crystal & space group & case & experiment & method & remark & result \\
\hline
sulphur & P3$_{1}$21, trigonal & - & - & DFT-PBEsol & - & CBM effective mass 1.44 m_0 \\
La$_{2}$OSe$_{2}$ & - & nanosheet & - & hybrid DFT (HSE06) & - & theoretical energy band gap 0.98 eV \\
Co$_{2}$Mo & Fd$\bar{3}$m, cubic & on the lattice of NbCo2 & - & PET-OMat-S (machine-learned potential) & - & VRH shear modulus G 103.1 GPa; Young's modulus E in the Hill approximation 260.4 GPa; elastic constant C$_{11}$ 317.6 GPa; elastic constant C$_{12}$ 115.9 GPa; elastic constant C$_{44}$ 104.6 GPa; VRH Poisson's ratio 0.263 \\
AlC$_{2}$GaHf$_{4}$ & P$\bar{6}$m2, hexagonal & - & - & DFT-PBEsol & - & density of states within about 0.2 eV of the Fermi energy 0.296 states/eV per atom \\
Fe$_{2}$LaO$_{6}$Sb & R3, rhombohedral & - & - & DFT-PBEsol & - & density of states within about 0.2 eV of the Fermi energy 0.409 states/eV per atom; spin polarisation in the vicinity of the Fermi level -99.46 %; largest single-site spin moment (m$_{max}$) 3.256 Bohr magnetons \\
In3PSb2 & I-4m2 & - & - & PET-MAD-S 1.6 (machine-learned potential) & - & VRH shear modulus G 23.46 GPa; Young's modulus E in the Hill approximation 60.70 GPa; elastic constant C$_{11}$ 85.46 GPa; elastic constant C$_{12}$ 22.85 GPa; elastic constant C$_{13}$ 38.86 GPa; elastic constant C$_{33}$ 69.24 GPa \\
L10 FeNi & P4/mmm, tetragonal & +5.4% shear strain between [110] and [001] & unstrained Fe0.5Ni0.5 (alloy, Fm-3m): saturation moment per atom = 1.69 μB (experimental value quoted from Swartzendruber et al.) & DFT (r2SCAN) & - & total magnetic moment per atom 1.75 μB/atom \\
MgS$_{2}$SeZn$_{2}$ & P3m1, trigonal & - & - & DFT-PBEsol & - & total (electronic + ionic) dielectric constant 8.7 \\
Ge$_{2}$IrNi & Pmn2$_{1}$, orthorhombic & +2% biaxial strain in the (001) plane & - & DFT-PBE & - & longest center-to-vertex distance in the Ir coordination polyhedron 3.005 Å; ε$_{⊥}$ (normal to the (001) plane) -2.266 % \\
SrZrO3 & Pnma & -3% uniaxial strain along [010] & - & DFT (r2SCAN) & - & CBM effective mass 0.68 m_0 \\
CoFeSn$_{2}$ & P6/mmm, hexagonal & - & - & DFT-PBE & doubtful: it includes the strain energy of another functional's geometry & E$_{form}$ -0.02 eV per atom \\
HgBr & I4/mmm & +1.6% uniaxial strain along [100], other dimensions held & - & optB88-vdW & doubtful & directionally averaged hole effective mass (harmonic mean) 0.713 m_0 \\
InGaN2 & P-4m2 & - & In0.5Ga0.5N (alloy, wurtzite, P63mc): band gap = 1.75 eV (film, 295 K, optical absorption) & r2SCAN+D4 & - & theoretical minimum direct band gap 0.682 eV \\
Ge$_{3}$NaRh & I4mm, tetragonal & - & - & PET-OMat-S (machine-learned potential) & - & elastic constant C$_{44}$ 14.58 GPa; VRH Poisson's ratio 0.406; polycrystalline longitudinal sound velocity 3.932 km s⁻¹; polycrystalline transverse sound velocity 1.562 km s⁻¹; Debye temperature from elastic constants 194.5 K \\
GaInNSb & R3m, rhombohedral & +0.8% biaxial strain in the (10-10) plane & - & DFT-PBE & - & theoretical energy band gap 0.00 eV \\
GeW & P$\bar{6}$m2, hexagonal & - & - & DFT-PBE & - & ρ$_{calc}$ 13.19 g/cm^3; mean nearest-neighbour distance 2.589 Å; a-axis length 3.214 Å; c-axis length 3.610 Å; average distance from the Ge site to its 6 nearest neighbors 2.589 Å \\